vdW-DF-cx run on InSc4BN6 in #8 finished: reciprocal of the direction-averaged inverse hole effective mass = 0.651 m_e
r2SCAN+D3(BJ)-ATM run on Sn3ZrS8 in #166, -0.8% uniaxial strain along [0001] finished: volume per atom = 23.2 Å3/atom
DFT-PBE run on NbScH2 in #47, +3.6% biaxial strain in the (100) plane finished: lowest Γ-point phonon frequency excluding acoustic modes (imaginary reported as negative) = 142.3 cm⁻¹
optB88-vdW run on TaMoS4 in P-6m2, at 0.5 GPa finished: calculated energy band gap = 0.00 eV
DFT-PBEsol run on GaSc2N3 in #123 finished: volume per atom = 10.7 Å3/atom
EAM (force field) run on TaW2Mo in Pmmm finished: volume per atom = 16.3 Å3/atom
PET-OMat-S (machine-learned potential) run on Ag5CuSn2 in Pmm2, -3% biaxial strain in the (010) plane finished: volume per atom = 18.4 Å3/atom
DFT-PBEsol run on Ti2WNbO8 in #71, +4.5% uniaxial strain along [100], other dimensions held finished: electronic density of states near the Fermi level (within about 0.4 eV) = 0.620 states/eV per atom, ΔE vs. the undeformed cell = 24.51 meV atom⁻¹, σ (uniaxial, tension positive) = 15.99 GPa
DFT-PBE run on InSc5Al2N8 in I-4m2 finished: reciprocal of the direction-averaged inverse hole effective mass = 2.288 m_e
PET-MAD-S 1.6 (machine-learned potential) run on CaOsO3 in I4/mcm, +0.75% uniaxial strain along [110] finished: ΔE vs. the undeformed cell = 0.381 meV atom⁻¹, σ (uniaxial, tension positive) = 1.383 GPa
DFT-PBEsol run on In3GaSb4 in P-43m finished: volume per atom = 33.1 Å3/atom
DFT-PBEsol run on CrTaS4 in Cmmm, -0.75% uniaxial strain along [010] finished: distance from Cr to its farthest first-shell neighbor = 2.351 Å, average strain perpendicular to the loading direction = 0.117 %
GW (G0W0 from PBE) run on scandium aluminate (ScAlO3) in #156, at 10 GPa finished: calculated energy band gap = 5.76 eV
DFT-PBEsol run on Mn2CuAuAs2 in #115 finished: magnetic moment per atom = 1.12 Bohr magnetons per atom
DFT-PBE run on AlGaIn2P4 in #111 finished: calculated density = 3.980 g/cm^3, ⟨d_NN⟩ = 2.443 Å, lattice parameter along the a axis = 5.715 Å, cell length c = 5.751 Å, average nearest-neighbor distance at the 4-coordinate P site = 2.482 Å
SevenNet-0 (machine-learned potential) run on AgNaO in P4/mmm finished: G_H = 26.50 GPa, VRH-averaged elastic modulus E = 67.78 GPa, highest Gamma-point phonon wavenumber of the calculated cell = 527.2 cm⁻¹, Poisson's ratio (Hill) = 0.279, aggregate compressional wave velocity V_P = 4.156 km/s, speed of sound (shear waves, polycrystal) = 2.302 km/s
DFT-PBEsol run on rocksalt lead telluride, +0.5% biaxial strain in the (001) plane (remark: without LO-TO splitting) finished: ω_max(Γ) = 45 cm⁻¹; vs experiment: unstrained PbTe (rock salt, Fm-3m): highest zone-centre phonon 18 cm⁻¹ (5 K, optical spectroscopy)
DFT-PBEsol run on SnZn2GeO6 in #146, +0.8% biaxial strain in the (10-10) plane finished: effective mass of electrons = 0.19 m_e
DFT-r2SCAN run on Ru3Si2 in P-6m2, on the lattice of Ru3Ge2 finished: electronic density of states near the Fermi level (within about 0.2 eV) = 1.024 states/eV per atom
DFT-r2SCAN run on Cd3F2Br2Cl2 in Fmmm, +2% uniaxial strain along [010] finished: calculated minimum vertical band gap = 2.878 eV
HSE06@PBE run on Sn2LaKO6 in #123, at 7.5 GPa finished: calculated minimum vertical band gap = 3.926 eV
DFT-PBEsol run on half-Heusler CuMgSb in #216, -1.5% biaxial strain in the (001) plane finished: volume per atom = 19.2 Å3/atom; vs experiment: unstrained CuMgSb (F-43m): volume 19.55 Å³/atom (diffraction)
DFT-PBEsol run on NbWSi4 in #67 finished: volume per atom = 13.9 Å3/atom
DFT-PBEsol run on ordered Cd0.25Zn0.75O in #8 finished: heat of formation = -1.35 eV per atom